Calculated properties

Crystal, Symmetry, Case, Method, Remark, Result, expt.
VMoS4, Pm, -, SCAN+rVV10, -, volume 17.4 Å³ per atom, -
NbMo2Pt, Ama2, -, PBEsol, -, formation energy -0.23 eV per atom, -
CsRbLi2Hg2Se4, Cmm2, -, PBEsol, -, shear modulus (Hill average) 9.00 GPa; Young's modulus (Hill average) 23.28 GPa; Poisson's ratio (Hill average) 0.294; longitudinal speed of sound in a polycrystal 2.364 km/s; transverse speed of sound in a polycrystal 1.278 km/s, -
V2Ir3, I4/mmm, -, LDA, -, formation energy -0.24 eV per atom, -
Sb2Se2Te, R3m, -, r²SCAN+D3(BJ), -, volume 28.8 Å³ per atom, volume = 28.79 Å³/atom (diffraction)
Nb6VPt, Pm-3, -, PBEsol, -, volume 16.8 Å³ per atom, -
AlC2, P6/mmm, in the unit cell of AlB2, HSE06, "doubtful: the k-mesh, or the interpolation on it, may be too coarse", density of states within about 0.2 eV of the Fermi level 0.363 states/eV per atom, -
CsCl-type CoGa, -, +3% (111) biaxial strain, PBEsol, -, volume 12.0 Å³ per atom, unstrained CoGa (Pm-3m): volume = 11.98 Å³/atom (diffraction)
AgSeF6, Fm-3m, -, HSE06, -, volume 18.6 Å³ per atom, -
Cd2Mg5Te7, R3m, -, MACE-MPA-0+D3(BJ) (machine-learned potential), -, formation energy -0.68 eV per atom, -
CaScSe2, R-3m, -, r²SCAN, -, "resistivity times mean free path, ρλ (in the basal plane) 14.91 10⁻¹⁶ Ω m²; resistivity times mean free path, ρλ (along c) 26.30 10⁻¹⁶ Ω m²", -
Sr2Sc2O5, C2/m, at 10 GPa, evGW0@r²SCAN, -, calculated smallest direct gap 5.620 eV, -
beryllium oxide (BeO), P42/mnm, under an applied pressure of 2.5 GPa, mTASK, -, calculated smallest direct gap 10.07 eV, "BeO (wurtzite, P63mc) at ambient pressure: band gap = 10.6 eV"
Mn2FeMoO6, R3, -, r²SCAN, doubtful, volume 10.4 Å³ per atom, -
ordered HgGe0.5Si0.5As2, I-4, under uniaxial strain of -2% in the [001] direction, PET-OMat-S (machine-learned potential), -, lowest optical phonon at the zone centre (negative if imaginary) 23.64 cm⁻¹, -
Ca3Ga2As4, C2/c, in the unit cell of Ca3Ga2P4, LDA, -, calculated smallest direct gap 0.648 eV, -